Simulation summary

formula & space group & method & volume [Å³/atom] & expt. \\
\hline
CaCu2S2 & P-3m1 & r2SCANh & 17.2 & - \\
B2IrNb2 & Pnnm & DFT (r2SCAN) & 12.0 & - \\
LaPt5Si3 & Cmcm & DFT (r2SCAN) & 17.3 & - \\
MnPd5Si & P4/mmm & r2SCAN+rVV10 & 14.8 & - \\
ordered In0.75Al0.25P & P-43m & DFT (r2SCAN) & 24.3 & - \\
Ca2CuGe & Amm2 & DFT (r2SCAN) & 24.6 & - \\
As2Se3 & C2/m & r2SCAN+rVV10 & 24.2 & volume = 23.13 Å³/atom (diffraction) \\
BaIr2B2 & I4/mmm & DFT (r2SCAN) & 17.8 & - \\
AgInSe3Zn & C2221 & hybrid DFT (HSE06) & 26.4 & - \\
CaPtSb & Pnma & r2SCAN+rVV10 & 22.0 & - \\
InRh3Se2Sn & R-3m & r2SCAN+rVV10 & 18.5 & - \\
Sc5As4S & Immm & DFT (r2SCAN) & 20.0 & - \\